When Rb2Zn3(SeO3)4 (P21/c, #14) is calculated with PBE+D3, the ΔEf is -1.24 eV/atom.
We ran B3LYP on Pd2Ga (Pnma) and found that its cell volume per atom is 15.6 Å³/atom. As measured, it has a volume of 14.54 Å³/atom (diffraction).
We ran r2SCAN0 on AgGaTe2 (I-42d) (remark: without LO-TO splitting) and found that its highest Γ-point phonon frequency is 210 cm⁻¹.
We ran r2SCAN+D4 on hauerite (MnS2) (Pa-3) and found that its C33 is 127 GPa, its C44 is 38.2 GPa and its C66 is 38.2 GPa.